Calculated properties

Crystal  Space group  Case  Functional  Remark  Result  measured
ZnS (zinc sulfide)  #136  wavelength: 193  HSE06  -  HSE06 refractive index at 193 nm 2.74; HSE06 birefringence at 193 nm 0.469  -
LuS (lutetium monosulfide)  #187  -  r²SCAN  -  largest local moment 0.26 Bohr magnetons; saturation magnetisation μ_0M_s 0.24 T; unsigned degree of spin polarisation at EF 8 %; energy by which FM order is favored over the best competing order 5 meV per magnetic atom  -
Ag2 Ba1 S2  #62  (210) surface plane  r2SCAN+rVV10  perhaps lowered by a distortion  E_surf 0.7 J/m^2  -
F12 Mo5 N12 Ni3 Si6  #6  -  HSE06  -  calculated fundamental gap including spin–orbit effects 1.88 eV  -
CsCl-type ScCo  -  -  r²SCAN  -  largest local moment 1.19 Bohr magnetons; saturation magnetisation μ_0M_s 0.00 T; unsigned degree of spin polarisation at EF 0.00 %  -
Ca4 In1 Pb3  #229  -  r²SCAN  -  crystal density 6.27 g cm⁻³; energy relative to the most stable decomposition products 39 meV atom⁻¹; cohesive energy per atom 3.02 eV per atom; electronic density of states at the Fermi level N(EF) 0.54 per eV per atom  -
Cu3 In2 Lu1 O6  #12  -  r2SCAN+U  -  calculated Eg 1.5 eV  -
Al2O3 (alumina)  #12  -  r²SCAN  without LO-TO splitting  maximum zone-center phonon frequency (no LO-TO splitting) 1170 cm^-1  Al2O3 (corundum, R-3c): highest zone-centre phonon = 751 cm⁻¹ (ceramic, Raman backscattering)
MoO3 (molybdenum trioxide)  #161  temperature: 300  r2SCAN+U  -  κL along c at 300 K (r2SCAN+U, phonon BTE) 5.64 W/(m·K)  -
K2SnNb3O9  Pmm2  -  r2SCAN, from the Fermi surface  -  mean plasma frequency 2.27 eV  -
Ca4 Mn8 Na4 Sb5 Sn3  #25  -  r²SCAN  -  magnetic moment 0.0 μB per atom  -
MgAl2O4 (magnesium aluminate)  #74  temperature: 300, grain: 20  r²SCAN  -  c-axis phonon thermal conductivity κph at T = 300 K (Boltzmann transport equation, r²SCAN meta-GGA) 47.91 W/(m·K)  MgAl2O4 (spinel, Fd-3m): thermal conductivity = 15.1 W/(m K) (ceramic)
Al2 O7 Te2  #164  -  HSE06  -  calculated minimum direct band gap 5.31 eV; calculated fundamental gap including spin–orbit effects 5.18 eV  -
La1 Na1 Pb2 Se4  #74  -  r²SCAN  -  bulk modulus K 43 GPa  -
Y5ZnSe4  I4/m  (310) surface  r²SCAN  -  work function Φ 3.0 eV  -
Ag1 Co2 Li1 O4  #194  (10-10) surface plane, no spin  r2SCAN+U  -  E_surf 1.5 J/m^2  -